Simulation summary

| Crystal | Symmetry | experiment | Functional | Atomic volume [Å^3/atom] |
|---|---|---|---|---|
| bromine trifluoride | P212121 | BrF3 (Cmc21): volume = 16.07 Å³/atom (diffraction) | r²SCAN+D4 | 17 |